Calculated properties

compound, symmetry, system, experiment, functional, remark, formation energy from the elements [eV atom⁻¹]
La2ScAlO6, I4/m, -, -, DFT (r2SCAN), -, -3.76
L12 SnPt3, Pm-3m, -, "formation enthalpy = -200.8 kJ/mol (298 K, direct calorimetry)", DFT (PBE), -, -0.38
IrAl2, Fm-3m, -, -, WC, -, -0.69
Nb3AsP2, Cm, "Cm chemical order, 42% hetero-pairs", -, PBE+D2, doubtful: it includes the strain energy of another functional's geometry, -0.95
NbWMo2Ge8, Pmmm, -, -, DFT (LDA), doubtful: it includes the strain energy of another functional's geometry, -0.22
PTaC2, P6_3mc, -, -, LAK, doubtful: it includes the strain energy of another functional's geometry, 0.36
TiZr2N3, P-3m1, -, -, DFT (PBEsol), -, -1.93
In2GaSb2As, P3m1, -, -, PET-OMat-S (machine-learned potential), -, -0.12
Mo3SSe2Te3, -, atomically thin sheet, -, DFT (PBEsol), doubtful: it includes the strain energy of another functional's geometry, -0.33
BP, Fmm2, -, "BP (cubic, F-43m): formation enthalpy = -29 kcal/mol (295 K, from violet phosphorus)", rVV10, -, -0.07
BiSbSe2Te, R3m, -, -, DFT (LDA), -, -0.20
KBiZr2O6, P4/mmm, -, -, MACE-MPA-0 (machine-learned potential), -, -2.62
RuRh2Ni, P3m1, -, -, DFT (PBE), doubtful: it includes the strain energy of another functional's geometry, 0.09
ZrTi2CrC4, C2/m, -, -, PET-OMat-S (machine-learned potential), -, -0.54
SnGeSb8S14, P2/m, -, -, DFT (LDA), -, -0.33
Ge3Si3N8, Imm2, -, -, MACE-MPA-0 (machine-learned potential), -, -0.48
Zn5STe4, I4/mmm, -, -, DFT (LDA), doubtful: it includes the strain energy of another functional's geometry, -0.16
ZrTi3Si4, Pmmm, -, -, WC, -, -0.59
Lu6ZnSnC2, P4/mmm, -, -, DFT (PBEsol), -, -0.57
InGaSe2, P4/ncc, -, -, DFT (LDA), doubtful: it includes the strain energy of another functional's geometry, -0.47
NaLaRu2O6, P4/mmm, -, -, DFT (PBEsol), -, -1.79
IrPd2NiGe4, Pm, -, -, DFT (PBE), -, -0.32
chalcopyrite silver indium selenide, I-42d, -, formation enthalpy = -241.8 kJ/mol, DFT (LDA), -, -0.33
Zr2CO, R-3m, -, -, revTPSS, doubtful: it includes the strain energy of another functional's geometry, -1.94
BaSrZrTiO6, Pmmm, -, -, DFT (r2SCAN), -, -3.49
MgGeO2, C2/m, -, -, DFT (LDA), doubtful: it includes the strain energy of another functional's geometry, -1.84
Ga4Al2N5P, P3m1, -, -, PET-OMAD-S (machine-learned potential), -, -0.73
Ag3BSe3, R-3c, -, -, SevenNet-0 (machine-learned potential), doubtful: it relaxed to a cell whose proportions differ from the given one's by over 8%, -0.10
VNbCN, Pmm2, -, -, r²SCAN+rVV10, doubtful: it includes the strain energy of another functional's geometry, -0.87
BaSnO2, P4mm, -, -, DFT (LDA), doubtful: it includes the strain energy of another functional's geometry, -2.14
tantala (Ta2O5), Pmmn, -, "Ta2O5 (phase not stated): formation enthalpy = -2048 kJ/mol, or -3.032 eV/atom (298 K)", MACE-MPA-0 (machine-learned potential), doubtful, -3.04
Pb2TiTaO6, P4/mmm, -, -, DFT (PBE), -, -2.17